First-principles data

compound & symmetry & system & experimental value & theory & remark & calculated minimum direct band gap [eV] \\
\hline
ordered HfS$_{1.75}$Se$_{0.25}$ & P3m1 & - & - & PBE+D3(BJ) & - & 0.892 \\
lithium magnesium bismuth oxide (LiMg$_{14}$BiO$_{16}$) & P4/mmm & -2% biaxial strain in the (001) plane & - & DFT (PBEsol) & - & 2.320 \\
hexagonal La2O3 & P-3m1 & - & La2O3 (C-form, Ia-3): optical gap = 5.6 eV (film, onset of strong absorption, UV absorption edge) & GW (G₀W₀@PBE) & - & 5.513 \\
ordered KCl$_{0.5}$Br$_{0.5}$ & R$\bar{3}$m & +1.6% biaxial strain in the (0001) plane & - & GW (G₀W₀@PBE) & - & 7.189 \\
Ge8SSe7 & Pm & +2.4% uniaxial strain along [010] & - & HSE06@PBE & - & 1.260 \\
ordered AlP$_{0.5}$Sb$_{0.5}$ & R3m & - & - & DFT (PBEsol) & - & 0.361 \\
AlSiGeTaO$_8$ & I$\bar{4}$m2 & - & - & AM05 & - & 3.955 \\
strontium titanium trioxide (SrTiO$_3$) & Amm2 & +1.6% uniaxial strain along [100] & unstrained SrTiO3 (cubic perovskite): smallest direct gap = 3.75 eV (Γ-Γ) & DFT (PBE) & doubtful: the cell may not be fully relaxed & 2.253 \\
ordered Ge$_{0.5}$Si$_{0.5}$C & R3m & - & - & HSE06@PBE & - & 2.151 \\
Y3GaO6 & Cmc21 & +1% uniaxial strain along [001] & unstrained Y3GaO6 (Cmc21): band gap = 5.49 eV (powder, UV-visible absorption) & PBE0@PBE & - & 6.427 \\
gallium aluminum nitride (GaAl$_2$N$_3$) & I$\bar{4}$m2 & - & GaAl2N3 (alloy, P63mc): band gap = 4.87 eV (film, optical transmittance and reflectance) & DFT (PBEsol) & - & 3.161 \\
LaScB$_2$O$_6$ & R$\bar{3}$ & +1.5% uniaxial strain along [11-20], other dimensions held & - & PBE0 & - & 7.396 \\
lithium tetrathiophosphate (Li$_3$PS$_4$) & I$\bar{4}$2m & +1.5% biaxial strain in the (110) plane & - & GW (G₀W₀@PBEsol) & - & 4.539 \\
anatase-type tin(IV) oxide & - & - & SnO2 (P42/mnm): band gap = 3.6 eV (n-type) & PBE0@PBE & - & 4.704 \\
AlB$_3$N$_2$P$_2$ & R3m & at 6 GPa & - & GFN1-xTB (tight binding) & - & 0.280 \\
Al$_3$InP$_2$As$_2$ & Fmm2 & - & - & DFT (PBEsol) & - & 1.366 \\